With PBE, we obtain for neutral Sr_{Mg} in LiSr4Mg intermetallic (space group I422, no. 97) (24-atom supercell, referenced to the pure elements) (remark: doubtful: it includes the strain energy of another functional's geometry) a formation energy of 0.82 eV.
With PBE, we obtain for pyrite-type OsSe2(001) (11.9 Å thick) (remark: doubtful: it includes the strain energy of another functional's geometry) a surface energy of 1.12 J/m².
With PBE, we obtain for neutral V_{Zn} in zinc aluminum selenide ZnAl2Se4 (space group I-4, no. 82) (simulation box of 35 atoms) a net spin moment of the cell of 2 μB and a largest spin moment on one atom of 0.190 μB.
Calculations on Ni2MnIn intermetallic (space group Fm-3m, no. 225) with LDA yield a net magnetic moment of 1.01 μB per atom. In experiments on it, the saturation moment per atom is 1.085 μB (low-temperature magnetization).
Calculations on a (100) slab of lithium nickel palladium arsenide Li4NiPdAs4 (space group C2/m, no. 12) (18.9 Å thick) with PBEsol yield a surface energy of 0.35 J/m².
With PBE, we obtain for a (10-10) slab of GeTe (thickness ≈ 7 Å, Se substituted for the outermost Te) an ionization potential of 4.66 eV.
Calculations on ordered Mg0.8Zn0.1Cd0.1O (space group C2/m, no. 12) with revPBE yield a mean electron effective mass of 0.33 electron masses.
With PBE, we obtain for neutral V_{W} in a sheet of ordered W0.5Mo0.5Se2 (simulation box of 36 atoms) a largest spin moment on one atom of 0.000 μB.
With SCAN, we obtain for Hg3BiSbS2Cl8 (space group Cm) a mean electron effective mass of 1.53 electron masses.
Calculations on wurtzite CdS(11-20) (4.1 Å thick) with r2SCAN yield a mean distance to the nearest neighbour of 2.468 Å, a distance between the film's outermost nuclei of 2.412 Å and a shortest distance between two atoms of 2.468 Å.
With PBEsol, we obtain for a (010) slab of silver indium sulfide AgInS2 (space group Pna21, no. 33) (4.1 Å thick) a surface energy of 0.37 J/m².
With PET-OMat-S (machine-learned potential), we obtain for WMoGe2Si2 (space group C2/m) (remark: without LO-TO splitting) a highest zone-center phonon frequency of 372 cm⁻¹.
With LDA, we obtain for Th2Zn intermetallic (space group I4/mcm, no. 140) a density of states within about 0.4 eV of the Fermi level of 1.157 states/eV per atom.
Calculations on Sb_{As} (next to 3 Hf and 3 Zr) in ordered Hf0.5Zr0.5As (space group P-6m2, no. 187) (25% Sb substitution) with PBE yield a lattice constant a of 3.850 Å, a lattice constant c of 13.38 Å, a mean distance from the doped site to its 6 nearest neighbours of 2.894 Å and a change in volume per atom of 5.722 %.
Calculations on the manganese iron titanium oxide MnFeTi4O8 (space group F-43m, no. 216) with PBEsol yield a calculated band gap of 0.00 eV.
With MACE-MPA-0 (machine-learned potential), we obtain for SiO2(010) (space group Cc, no. 9) (4.3 Å thick) a surface energy of 0.57 J/m². When SiO2 (phase not stated) is measured, the mean surface energy is 0.2577 J/m² (powder, filler surface in air, sum of dispersion and polar components, gravimetric wetting measurement).